DFT results

Cl8 Hf1 Zr1 (space group P2) by LDA => calculated smallest direct gap 3.475 eV
Hf1 Se2 (space group I-42d) by PBE => calculated smallest direct gap 2.259 eV [observed: Hf1 Se2 (1T, P-3m1): smallest direct gap = 2.02 eV (reflectivity)]
SnSiO4 (space group P21/c) by HSE06@PBE => calculated smallest direct gap 3.983 eV
cubic perovskite CaTiO3 by LDA => calculated smallest direct gap 2.241 eV [observed: CaTiO3 (orthorhombic perovskite, Pnma): smallest direct gap = 3.5 eV (Gamma-Gamma, approximate)]
Bi1 Nb1 O10 Ta2 (space group Amm2) by PBE0 => calculated smallest direct gap 3.370 eV
S (space group P3121) by PBEsol+D3 => calculated smallest direct gap 2.003 eV
O2 Si1 (space group I41/amd) by PBE => calculated smallest direct gap 6.482 eV [observed: O2 Si1 (P42/mnm): optical gap = 8.75 eV (single crystal, 290 K, optical absorption threshold)]
Bi2 Se1 Te2 (space group R3m), +1.6% strain applied along the [1-100] axis by rev-vdW-DF2 => calculated smallest direct gap 0.307 eV [observed: unstrained Bi2 Se1 Te2 (kawazulite, rhombohedral tetradymite-type, R-3m): band gap = 0.3 eV (single crystal, 295 K, infrared reflectance with Kramers-Kronig analysis)]
zinc-blende GaAs (space group F-43m) by HSEsol => calculated smallest direct gap 1.318 eV [observed: band gap = 1.43 eV (bulk)]
Al7 Ga1 P8 (space group Pm), +2% strain applied along the [010] axis by LDA => calculated smallest direct gap 1.483 eV
B2 C1 S1 (space group P3m1) by HSE06@PBE => calculated smallest direct gap 4.890 eV
Ga2AlN3 (space group Immm), -1% uniaxial strain along [100] by LDA => calculated smallest direct gap 1.307 eV [observed: Ga2AlN3 (alloy, P63mc): band gap = 4.09 eV (film, photoluminescence peak)]
Ca1 Cd1 Cl4, two-dimensional structure, uniaxially strained in-plane by +1.5%, normal to a shortest lattice vector by HSE06 => calculated smallest direct gap 5.517 eV
FeAlO3 (space group R32), at 2 GPa by HSE03 => calculated smallest direct gap 3.641 eV, largest spin moment on one atom 3.918 μB
Janus SnSSe by LDA => calculated smallest direct gap 0.957 eV
Cd2 I1 P1 (space group P3m1) by HSE06 => calculated smallest direct gap 0.775 eV